DFT results

1. GeSi₅ (space group Imm2), uniaxial strain ε = +3% along [001]: PBEsol (remark: without LO-TO splitting) top optical phonon 492 cm-1
2. FeCoPd (space group P3m1): PBE lattice constant a 2.698 Å, lattice constant c 6.202 Å, density 9.394 g/cm³, mean distance to the nearest neighbour 2.498 Å
3. ScB₇N₈ (space group Pmm2): PBE+D3(BJ) volume 9.7 Å³/atom
4. ZrCd2 (space group I4/mmm), +1.5% biaxial strain in the (001) plane: PBEsol density of states within about 0.2 eV of the Fermi level 0.662 states/eV per atom, mean Fermi velocity 5.194 10⁵ m/s, energy relative to the unstrained cell 2.426 meV/atom, mean in-plane stress, positive in tension 1.486 GPa
5. emplectite (CuBiS₂), (001) biaxial strain, ε = +2.4%: PBEsol+U calculated band gap 0.57 eV; vs measured: unstrained CuBiS2 (Pnma): band gap 1.65 eV
6. VSnSe₄, atomically thin sheet: r2SCAN net moment 0.16 μB/atom
7. Ag₅CuGaSn (space group Pmm2), at a pressure of 7.5 GPa: PBE volume 16.5 Å³/atom
8. InAlPAs (space group R3m), (0001) biaxial strain, ε = -2%: GLLB-SC calculated band gap 1.48 eV
9. tin(II) oxide (space group Pmn2₁): rev-vdW-DF2 volume 19.0 Å³/atom; vs measured: SnO (P4/nmm): volume 17.48 Å³/atom (diffraction)
10. Fe₂CoGa (space group Fm3̄m): PBEsol net moment 1.41 μB/atom; vs measured: saturation moment per atom 1.27 μB (L2_1)
11. GeSn₂N₄ (space group P2₁/m): HSE06@PBE calculated smallest direct gap 1.563 eV
12. MoCoNiSi₆ (space group I4mm): MACE-MPA-0 (machine-learned potential) lowest optical phonon at the zone centre (negative if imaginary) 107.2 cm⁻¹